At the SevenNet-l3i5 (machine-learned potential) level, orthorhombic InGa<sub>2</sub>As<sub>3</sub> (Imm2) shows a volume of 25.7 Å³/atom.
At the LDA level, Janus SnSSe (P3m1) shows a volume of 23.1 Å³/atom.
According to PBEsol, tetragonal ZrVS<sub>8</sub> (P422) has a volume of 18.1 Å³/atom.
At the MACE-MPA-0+D3(BJ) (machine-learned potential) level, BiSeCl (Pnma) shows a volume of 27.7 Å³/atom.
According to MACE-MPA-0 (machine-learned potential), rhombohedral Y<sub>2</sub>CO (R-3m) has a volume of 15.6 Å³/atom.
According to rigid-ion Morse (force field), LiAlO2 (P41212) has a volume of 10.0 Å³/atom. As measured, it has a volume of 10.43 Å³/atom (345 K, diffraction).
At the r2SCAN+D3(BJ)-ATM level, orthorhombic Ti<sub>2</sub>ZrNbGe<sub>2</sub>Si<sub>6</sub> (C222) shows a volume of 15.0 Å³/atom.
At the LDA level, alpha-germanium monoselenide shows a volume of 21.6 Å³/atom. Experiment gives it a volume of 22.57 Å³/atom (diffraction).
At the MACE-MPA-0 (machine-learned potential) level, monoclinic GePbSi<sub>2</sub>C<sub>3</sub>Sn (Pm) shows a volume of 16.2 Å³/atom.
According to PBE, monoclinic Zr<sub>2</sub>HfPbSi<sub>2</sub>O<sub>12</sub> (C2) has a volume of 21.2 Å³/atom.
According to PET-OMat-S (machine-learned potential), hexagonal CsRbZn<sub>2</sub>Br<sub>6</sub> (P-6m2) has a volume of 33.3 Å³/atom.
At the GFN1-xTB (tight binding) level, trigonal ordered Al<sub>0.75</sub>Ga<sub>0.25</sub>As (P3m1) shows a volume of 22.2 Å³/atom.
At the PET-OMat-S (machine-learned potential) level, tetragonal indium monotelluride shows a volume of 33.8 Å³/atom. As measured, InTe (Fm-3m) has a volume of 29.22 Å³/atom (diffraction).
At the PBE+D3(BJ) level, monoclinic WReS<sub>4</sub> (Cm) shows a volume of 17.1 Å³/atom.
At the PET-MAD-S 1.6+D3(BJ) (machine-learned potential) level, GaAl2P3 (I-4m2) shows a volume of 20.1 Å³/atom.
At the PET-MAD-S 1.6 (machine-learned potential) level, Li2Mg4CoAu (R-3m) shows a volume of 16.5 Å³/atom.
According to CHGNet 0.3.0 (machine-learned potential), cubic ordered Sn<sub>0.125</sub>Ge<sub>0.875</sub> (P-43m) has a volume of 25.4 Å³/atom.
At the PET-MAD-S 1.6 (machine-learned potential) level, orthorhombic ordered Ga<sub>0.6</sub>Al<sub>0.4</sub>As (Imm2) shows a volume of 22.9 Å³/atom.
According to PET-MAD-S 1.6+D3(BJ) (machine-learned potential), monoclinic Bi<sub>4</sub>Sb<sub>4</sub>Se<sub>6</sub>TeS<sub>5</sub> (Pm) has a volume of 27.3 Å³/atom.
At the PBE+D3 level, BaCd (Pm-3m) shows a volume of 38.2 Å³/atom.
According to MACE-MPA-0 (machine-learned potential), InS (Pnnm) (remark: doubtful: it relaxed to a cell whose proportions differ from the given one's by over 8%) has a volume of 24.9 Å³/atom. In experiments on it, the volume is 23.29 Å³/atom (diffraction).
According to PBEsol, ZnMn2Se4 (Fd-3m) has a volume of 20.4 Å³/atom.
According to PET-MAD-S 1.6 (machine-learned potential), rock-salt potassium bromide (Fm-3m) has a volume of 36.1 Å³/atom. As measured, it has a volume of 35.69 Å³/atom (diffraction).
According to r2SCAN, Cs2SiCl3F3 (Fmm2) has a volume of 26.2 Å³/atom.